First-principles data

When ZrTiO₄ [Pnc2] is calculated with PBE, the lattice constant a is 5.068 Å, the lattice constant b is 4.824 Å and the lattice constant c is 5.720 Å.
We ran PBE on an aluminum-on-lead substitution (next to 10 Pb and 2 Sb) in Pb₄Sb [P-1] (1 in every 28 substituted) and found that its lattice constant a is 3.660 Å, its lattice constant b is 6.320 Å, its lattice constant c is 7.292 Å and its change in volume per atom is -0.456 %.
We ran PBE+D3(BJ) on tetradymite-type Sb₂SeTe₂ and found that its lattice constant a is 4.189 Å, its lattice constant c is 29.29 Å, its density is 6.466 g/cm³, its mean distance to the nearest neighbour is 2.987 Å and its mean spacing of the layers is 9.761 Å. As measured, it has a = 4.178, c = 29.896 Å (rhombohedral tetradymite, 300 K, hexagonal setting, powder XRD).
We ran PBE on IrCoSi₂ [P2₁] and found that its lattice constant a is 4.599 Å, its lattice constant b is 4.633 Å and its lattice constant c is 4.625 Å.